Simulation summary

AuSb2S2 (space group P-1) by rVV10 → density of states N(E) averaged over approximately EF ± 0.4 eV 0.241 states/eV per atom
Mo4Se5Te3 (space group Cm) by rVV10 → enthalpy of formation -0.4 eV atom⁻¹
LaPdIn (space group P-62m, hexagonal) by PBEsol → enthalpy of formation -0.8 eV atom⁻¹
Zr4Ag3(100) surface (space group I4/mmm, tetragonal), 8.4-Å-thick slab by EAM (force field) → surface energy σ 1.5 J m⁻²
Rh2Au3Zn4 (space group P-3m1, trigonal), neutral vacancy on the Au sublattice (next to 3 Au, 4 Rh and 7 Zn), supercell size: 36 atoms, reference: pure elements by PBEsol → formation enthalpy 0.8 eV
YAlN2 (space group Pna21, orthorhombic) by PET-OMat-S (machine-learned potential) (remark: without LO-TO splitting) → maximum zone-center phonon frequency (no LO-TO splitting) 721 cm⁻¹
Ti4Zr2C5 (space group R-3m, rhombohedral) by r2SCAN → density of states N(E) averaged over approximately EF ± 0.4 eV 0.468 states/eV per atom
Fe3CoPtNi3 (space group Fmmm, orthorhombic), neutral vacancy on the Pt sublattice, periodic cell with 32 atoms by BEEF-vdW → density of states N(E) averaged over approximately EF ± 0.4 eV 0.887 states/eV per atom, spin polarization near the Fermi level -51.59 %, net magnetic moment of the simulation cell (spin only) 47.13 μB, highest spin magnetic moment among all atomic sites 2.786 μB
potassium tantalate (space group P4mm, tetragonal) by MACE-MPA-0 (machine-learned potential) → cell volume per atom 13 Å3/atom; vs measured: KTaO3 (Pm-3m): volume = 12.69 Å³/atom (298 K, diffraction)
Ge7SSe2Te4 (space group Cm, monoclinic), Bi-on-Te substitution (site 2 of 4), substitution level 1/12 by r2SCAN → theoretical widest band gap in the vicinity of the Fermi level 0.348 eV, theoretical E_gap (HOMO-LUMO) 0.000 eV
Ge3Bi10Se2Te21 (space group P3, trigonal), pair in the close arrangement by SevenNet-0 (machine-learned potential) (remark: doubtful: it includes the strain energy of another functional's geometry) → E_int of the pair (< 0 for attraction) 0.476 eV
HfRh4Zn2Al (space group P4/mmm, tetragonal), Ag-on-Rh substitution, substitution level 1/16 by SevenNet-l3i5 (machine-learned potential) → energy of substitution 1.4 eV
MoAl5 (space group C2/c, monoclinic), Sr-on-Mo substitution, substitution level 1/6 by r2SCAN → lattice parameter a 8.629 Å, cell parameter along the b axis 4.977 Å, lattice constant c 9.338 Å, average nearest-neighbor distance at the 12-coordinate dopant site 2.943 Å, relative change in volume per atom 4.907 %
Sc2PdAg (space group Fm-3m, cubic) by PBEsol → density of states N(E) averaged over approximately EF ± 0.2 eV 0.787 states/eV per atom, ⟨vF⟩ 4.814 10⁵ m/s, shear modulus (VRH average) 33.50 GPa, aggregate Young's modulus Y (VRH) 91.09 GPa, elastic stiffness constant C11 139.2 GPa, elastic stiffness constant C12 92.48 GPa
CoAl2 (space group P4/mmm, tetragonal), Ge-on-Al substitution, substitution level 1/16 by r2SCAN → energy of substitution 0.6 eV
Sr2Ir2InSi (space group P4mm, tetragonal), Hf-on-Sr substitution (9-fold site), substitution level 1/8 by r2SCAN+SOC → density of states N(E) averaged over approximately EF ± 0.4 eV 0.493 states/eV per atom
Sr2AgBi (space group Fm-3m) by PBEsol+D3(BJ) → polycrystalline P-wave velocity 3.343 km/s, isotropic aggregate VS 1.972 km/s, Debye characteristic temperature from elastic data 210.6 K
In8P4As3Sb (space group P3m1), neutral In-on-As antisite (site 1 of 3), 48-atom cell, from the pure elements by PET-MAD-S 1.6 (machine-learned potential) → formation enthalpy 2.5 eV
manganese dioxide(001) surface (space group Fd-3m, cubic), 4.0-Å-thick slab by r2SCAN+rVV10 (remark: not the ground state) → E_vac − E_VBM 6.0 eV
CsKS(100) surface (space group P4/nmm, tetragonal), 7.6-Å-thick slab by PBEsol → surface energy σ 0.3 J m⁻²
Hf2Co5B4 (space group Fmmm, orthorhombic), Au-on-Co substitution (site 1 of 3), substitution level 1/15 by r2SCAN → density of states N(E) averaged over approximately EF ± 0.4 eV 0.491 states/eV per atom
BaCa3Sb2O (space group I4mm, tetragonal) by LDA → Debye characteristic temperature from elastic data 273.5 K
Ca3Gd4O9 (space group R3, rhombohedral), Lu-on-Ca substitution (site 2 of 3), substitution level 1/6 by PBEsol → lattice parameter a 5.808 Å, lattice constant c 25.33 Å, average nearest-neighbor distance at the 3-coordinate dopant site 2.184 Å, relative change in volume per atom 0.487 %
YRhBC (space group P4/nmm, tetragonal), Si-on-C substitution, substitution level 1/8 by AM05 → density of states N(E) averaged over approximately EF ± 0.4 eV 0.340 states/eV per atom
CaCd3O4 (space group P4/mmm), Sb substituting for Cd (site 2 of 2), 16.7% Sb by r2SCAN → density of states N(E) averaged over approximately EF ± 0.4 eV 0.113 states/eV per atom
tetratantalum hafnium pentacarbide (space group I4/m, tetragonal), F-on-C substitution (next to 2 Hf and 4 Ta), substitution level 1/15 by MS1 (remark: doubtful: it includes the strain energy of another functional's geometry) → energy of substitution -1.4 eV
Zr2TiMoC4 (space group R3m, rhombohedral) by HSE12s → density of states N(E) averaged over approximately EF ± 0.4 eV 0.190 states/eV per atom
Cs2K2CdP2(11-20) surface (space group R-3m, rhombohedral), 14.4-Å-thick slab by PBEsol → E_vac − E_VBM 2.7 eV
CaNiAgGe(100) surface (space group P4/nmm, tetragonal), 3.9-Å-thick slab by SevenNet-l3i5 (machine-learned potential) → surface energy σ 0.7 J m⁻²
CaN6 (space group Fddd, orthorhombic), Se-on-N substitution (3-fold site), Se doping level: 2.08% by HSE06 → lattice parameter a 5.995 Å, cell parameter along the b axis 11.19 Å, lattice constant c 11.67 Å, average distance from the dopant site to its nearest neighbor 2.003 Å, relative change in volume per atom 3.893 %
CsSnFBr2 (space group P21/m), (010) surface, 8.7 Å film by HSE06 (remark: doubtful: the cells may differ in a second way, such as a distortion that only some of them made, so their differences needn't come from the stated change) → EA 2.1 eV
Ga2AlBAs4 (space group R3m), (11-20) surface, 3.9 Å film by r2SCAN → surface energy σ 0.5 J m⁻²